DFT results

karrooite (MgTi2O5) [Cmcm], (001) surface, 10.1 Å film / DFT-PBEsol / computed energy band gap: 2.14 eV; vs experiment: bulk MgTi2O5 (Cmcm): band gap = 3.6 eV (298 K)
CdZnSe2 [R3m], (11-20) surface, 8.3-Å-thick slab / HSE06@PBE / computed energy band gap: 2.42 eV; vs experiment: bulk CdZnSe2 (alloy, F-43m): band gap = 2.1 eV (experimental value quoted from Adachi's 2009 compilation)
MnCdV2O7 [C2] / DFT-r2SCAN (remark: not the ground state) / computed energy band gap: 1.17 eV
L21 TiCo2Mn, (110) surface, 8.3-Å-thick slab / DFT-r2SCAN (remark: doubtful) / computed energy band gap: 0.00 eV